{"formula": "Ga₄Al₂SbAs₅", "sg": "C2", "xc": "r2SCAN meta-GGA", "calculated density [g/cc]": 5.889, "avg. NN distance rNN [Å]": 2.603, "a-axis length [Å]": 7.175, "lattice constant b [Å]": 21.63, "c-axis lattice parameter [Å]": 3.013, "conventional unit-cell parameter β [°]": 90.16}
{"formula": "Na₂CdSTe", "sg": "P3m1", "case": "+2.25% shear strain between [1-100] and [0001]", "xc": "rVV10", "E_strain [meV per atom]": 0.591, "shearing stress [GPa]": 0.317}
{"formula": "gallium nitride (GaN)", "sg": "R3m", "case": "+0.8% biaxial strain in the (0001) plane", "xc": "GFN1-xTB (tight binding)", "mean atomic volume [Å³/atom]": 13.1, "experimental value": "unstrained GaN (P63mc): volume = 11.52 Å³/atom (diffraction)"}
{"formula": "CsKLi₂ZrSe₄", "sg": "P2", "xc": "r2SCAN meta-GGA", "calculated Eg [eV]": 2.87}
{"formula": "NaBa₂AgBr₆", "sg": "R3", "xc": "r2SCAN meta-GGA", "calculated Eg [eV]": 3.64}
{"formula": "TiMoSSe3", "sg": "P3m1", "case": "-0.8% biaxial strain in the (0001) plane", "xc": "rVV10", "mean atomic volume [Å³/atom]": 21.0}
{"formula": "2H-molybdenum ditelluride", "case": "+4.5% shear strain between [1-100] and [0001]", "xc": "r2SCAN+rVV10", "avg. NN distance rNN [Å]": 2.717, "minimum distance from Mo to its nearest neighbors [Å]": 2.716, "maximum first-shell bond length around molybdenum [Å]": 2.725}
{"formula": "AlB₂PAs₂", "sg": "Imm2", "case": "+2.4% uniaxial strain along [010]", "xc": "HSE06 hybrid DFT", "calculated Eg [eV]": 1.32}
{"formula": "YGaSe2", "sg": "Pm", "case": "on the lattice of LaGaSe2", "xc": "HSE06 hybrid DFT", "calculated Eg [eV]": 1.04}
{"formula": "NiCrF6", "sg": "R-3", "xc": "MGGAC", "calculated minimum direct band gap [eV]": 0.745}
{"formula": "RbLuTe₂", "sg": "P6₃/mmc", "xc": "DFT (PBEsol)", "remark": "without LO-TO splitting", "maximum zone-center phonon frequency (no LO-TO splitting) [cm-1]": 156}
{"formula": "PtSbSe", "sg": "Pmn2₁", "xc": "HSE06 hybrid DFT", "calculated Eg [eV]": 0.00}
{"formula": "HgCdSSe", "sg": "Pmm2", "xc": "r2SCAN meta-GGA", "remark": "without LO-TO splitting", "maximum zone-center phonon frequency (no LO-TO splitting) [cm-1]": 250}
{"formula": "TiReSeTe₃", "sg": "P3m1", "case": "on the lattice of TiZrSeTe3", "xc": "r2SCAN meta-GGA", "DOS near EF (about ±0.2 eV) [states/eV per atom]": 0.564}
{"formula": "Pt₂S₂SeTe", "sg": "P1", "xc": "optB88-vdW", "DOS near EF (about ±0.4 eV) [states/eV per atom]": 0.261}
{"formula": "YAlF6", "sg": "Fm-3m", "case": "-1.5% biaxial strain in the (001) plane", "xc": "mBEEF", "E_strain [meV per atom]": 6.845, "mean in-plane stress σ∥ (positive = tensile) [GPa]": -4.473}